DFT results

Ba4Ru3O10 [Cmce] by rVV10 => spin moment at the Ru site 0.86 μ_B [measured: ordered moment = 1 μB (for Ru, neutron powder diffraction)]
B2 RuGa [Pm-3m] by RPBE => spin moment at the Ru site 0.00 μ_B
pyrite-type RuO2 by r2SCAN+rVV10 => spin moment at the Ru site 0.49 μ_B
layered perovskite Sr2RuO4 by PBE0 => spin moment at the Ru site 1.03 μ_B
9R-BaRuO3 by optB88-vdW => spin moment at the Ru site 0.41 μ_B